Calculated properties

PBEsol predicts that Mg₂Zn₂Se₃Te (Pm) has a formation energy of -0.85 eV atom⁻¹.
PBEsol+D3 predicts that MgGa₂S₄ (P4̄2m) has a lowest optical phonon frequency at Γ (imaginary shown as negative) of 100.4 cm-1.
PBEsol predicts that NaO (Cmce) (remark: without LO-TO splitting) has a top zone-centre optical mode of 862 cm-1. In experiments on NaO (P-62m), the highest zone-centre phonon is 794 cm⁻¹ (powder, Raman).
BEEF-vdW predicts that Ga₃AlPBi₂As (Pmm2) has a computed bandgap of 0.00 eV.
SevenNet-l3i5 (machine-learned potential) predicts that MgZn₄Se₂Te₃ (I4̄m2) (+1.2% uniaxial strain along [001]) has a strain energy of 0.360 meV/atom and a uniaxial tensile stress (negative in compression) of 0.354 GPa.
r²SCAN predicts that K₂CaCd₂Te₄ (C2/m) has a unit-cell parameter a of 17.19 angstrom, a lattice parameter b of 4.560 angstrom, a c-axis lattice parameter of 8.586 angstrom, a crystal density of 4.477 g/cm^3, a mean nearest-neighbour distance of 3.033 angstrom and a conventional unit cell angle β of 109.8 deg.
PBEsol gives NbFePt2 (P4/mmm) (remark: without LO-TO splitting) a top zone-centre optical mode of 205 cm-1.
HSE06 gives ZnAl2Te4 (Fd-3m) (remark: doubtful: it includes the strain energy of another functional's geometry) an E − E(P4̄2m) of 68.26 meV/atom.
vdW-DF2 gives Cd₂Sn₃O₈ (C2/m) a me* of 0.16 m_e.
BEEF-vdW gives RuPtRhAl₃ (Amm2) a D(E) averaged from about 0.2 eV below to about 0.2 eV above EF of 0.401 states/eV per atom.
PET-OMAD-S (machine-learned potential) gives Sc₆ZnHg₂Al₃ (Cmmm) a volume of 19.4 Å3/atom.
rSCAN gives BaCaTe2 (R3m) (remark: doubtful: it includes the strain energy of another functional's geometry) a formation energy of -1.90 eV atom⁻¹.
r2SCAN+rVV10 predicts that CaCo₃ZnAl (P2/m) has a total magnetic moment per atom of 0.66 Bohr magnetons per atom.
HSE06 predicts that Ca2RuIrGaSi (Pmm2) (+2.25% shear strain between [010] and [100]) has a computed bandgap of 0.00 eV.
r²SCAN gives RuNi2Al3 (P4/mmm) an electron-phonon resistivity at 300 K of 9.0 uOhm cm.
LDA predicts that Hg₃ZnTe₄ (Amm2) has a lowest optical phonon frequency at Γ (imaginary shown as negative) of 16.34 cm-1.
HISS gives BaAuSn₂Ge (I4mm) a bulk modulus B of 62 GPa.
HSE06 gives YZnGa (P6₃mc) (at 8 GPa) a D(E) averaged from about 0.2 eV below to about 0.2 eV above EF of 0.102 states/eV per atom.
PBEsol gives RhIn₆ (P4/mmm) a formation energy of -0.10 eV atom⁻¹.
MS-B86bl gives InAgSn₈ (C222) a computed bandgap of 0.00 eV.
LAK gives RhZnCu₄ (F4̄3m) a computed bandgap of 0.00 eV.
DD-PBE0 predicts that CdCl3 (C2) has a computed direct band gap of 5.912 eV.
HSEsol+SOC predicts that La₂LiCuSi₂ (P6̄m2) has a D(E) averaged from about 0.2 eV below to about 0.2 eV above EF of 0.140 states/eV per atom.
PBEsol gives beta-BaZrF₆ (-1.5% biaxial strain in the (001) plane) (remark: without LO-TO splitting) a top zone-centre optical mode of 553 cm-1.
RS-DDH predicts that MgGa₂SeSTe₂ (P1) has a computed direct band gap of 2.479 eV.
PBEsol gives MgAgCl₃ (R3̄) (+3% biaxial strain in the (0001) plane) a computed bandgap of 3.11 eV.
WC predicts that CaPd₂Zn₂ (Fmmm) has a computed bandgap of 0.00 eV.
optPBE-vdW predicts that BeZnSn₂N₄ (I4̄) has a hole effective mass (harmonic mean over directions) of 0.208 m_e.
HSE06 predicts that La₂Pt₂Al (Immm) has a formation energy of -1.17 eV atom⁻¹.
GFN1-xTB (tight binding) predicts that SiGe (R3̄m) (+3% biaxial strain in the (11-20) plane) has a volume of 24.0 Å3/atom.
r2SCAN+D3(BJ) predicts that In₄TeSe₂S (Cm) (-3% biaxial strain in the (100) plane) has a strain energy of 14.92 meV/atom and a half-trace of the in-plane stress tensor (compression negative) of -2.728 GPa.
SCAN+rVV10 predicts that Nb₃VSn₂ (Amm2) has a D(E) averaged from about 0.2 eV below to about 0.2 eV above EF of 0.468 states/eV per atom.